Simulation summary

Task: estimate the PBE+D3 result for an isolated sheet of GaIn₅S₆ (remark: doubtful).
Answer: electron affinity (EA) 4.49 eV

Q: What does PBEsol give for ordered Hf₀.₇₅Zr₀.₂₅N (space group #221)?
A: The longitudinal wave velocity of the polycrystalline aggregate is 6.449 km s⁻¹, the vt (polycrystal) is 3.712 km s⁻¹ and the Debye temperature from elastic constants is 544.8 K.

Q: What does RPBE give for ordered Ta₀.₅Nb₀.₅C (space group #123) (remark: doubtful: it includes the strain energy of another functional's geometry)?
A: The E_f is -0.64 eV per atom.

Task: estimate the vdW-DF-cx result for As₃Ga₂In₂Sb (space group #160).
Answer: calculated electronic gap between occupied and empty levels 0.105 eV

Task: estimate the r2SCAN result for MgO₆PV (space group #8).
Answer: calculated band gap 2.52 eV

Q: What does PBE give for a neutral tantalum vacancy defect in S₄TaW (space group #187) (calculated in a cell of 24 atoms)?
A: The average DOS within approximately ±0.4 eV of the Fermi level is 0.275 states/eV per atom.

Task: estimate the PBE result for a neutral Ga vacancy (site 1 of 2) in Ga4Al2P3Sb3 (space group P-4m2) (24-atom cell, from the pure elements).
Answer: formation enthalpy 2.33 eV

Task: estimate the PBE result for bcc Fe (space group #229).
Answer: average DOS within approximately ±0.4 eV of the Fermi level 0.933 states/eV per atom, spin polarization around the Fermi energy 31.78 % and largest atomic spin magnetic moment 2.181 μ_B
Experimentally, Fe (Im-3m) has an ordered moment of 2.22 μB (bcc, for Fe, polarised neutron diffraction).

Q: What does MACE-MPA-0 (machine-learned potential) give for a neutral indium vacancy defect in As₃Ga₂In (space group #8) (24-atom supercell under +0.8% (101̄0) biaxial strain ({211} of the parent cubic lattice), pure-element chemical potentials)?
A: The formation enthalpy is 1.79 eV.

Q: What does r2SCAN give for the (001) surface of Cd2P3I (space group C2/c) (3.7 Å film)?
A: The E_vac − E_VBM is 4.97 eV.

Q: What does PBEsol give for AlRh₃ (space group #194)?
A: The average DOS within approximately ±0.2 eV of the Fermi level is 0.812 states/eV per atom.

Task: estimate the PBE result for AuGa₈Sb (space group #5).
Answer: average DOS within approximately ±0.4 eV of the Fermi level 0.407 states/eV per atom

Q: What does PBEsol give for ordered Mg₀.₂₅Zn₀.₇₅Te (space group #121)?
A: The atomic volume is 29.1 Å³/atom.

Q: What does SCAN give for Ag substituting for Li in LiGaSe2 (space group I-42d) (1 in 8)?
A: The calculated maximum gap around the Fermi energy is 2.256 eV and the calculated electronic gap between occupied and empty levels is 2.256 eV.
In the lab, undoped LiGaSe2 (I-42d) shows a band gap of 3.4 eV (powder, optical band gap).

Task: estimate the PBE result for Zn4Hg4S4TeSe3 (space group P3m1).
Answer: E_f -0.40 eV per atom

Task: estimate the LDA result for AgNaSc₂Se₄ (space group #123).
Answer: atomic volume 20.1 Å³/atom

Q: What does PBE give for a PtRu₃(111) slab (space group #221) (8.8 Å thick layer) (remark: doubtful: it includes the strain energy of another functional's geometry)?
A: The surface formation energy is 2.21 J/m2.

Q: What does HSE06@PBE give for a neutral Se vacancy in GeSe2 (space group I-42d) (24-atom cell)?
A: The calculated maximum gap around the Fermi energy is 1.773 eV and the calculated electronic gap between occupied and empty levels is 1.773 eV.
When undoped GeSe2 (amorphous) is measured, the optical gap is 2.1 eV (298 K).

Q: What does PBE give for a neutral Al vacancy in Ga3AlN4 (space group P3m1) (32-atom cell)?
A: The average outward displacement of the defect's nearest neighbors is 0.248 Å and the maximum host-atom displacement is 0.275 Å.

Task: estimate the RPBE result for MgO₄Sn₂Zn (space group #123) (remark: doubtful: the cell and its end members may not have kept one structure).
Answer: mixing energy relative to Mg₃ZnO₄ and Sn₃ZnO₄ in the Pm3̄m structure 153.1 meV/atom

Task: estimate the r2SCAN result for a CdPbSe₂(100) slab (space group #31) (4.0 Å thick layer).
Answer: E_vac − E_VBM 5.33 eV

Task: estimate the PBEsol result for Co₂MoSi₂Ti (space group #26).
Answer: atomic volume 12.4 Å³/atom

Q: What does r2SCAN give for a neutral nitrogen vacancy defect in rock-salt NSc (32-atom supercell, Sc-rich conditions)?
A: The formation enthalpy is -0.39 eV.

Q: What does PBE give for a half-Heusler CoMnSb(110) slab (space group #216) (6.2 Å thick layer)?
A: The surface formation energy is 1.39 J/m2.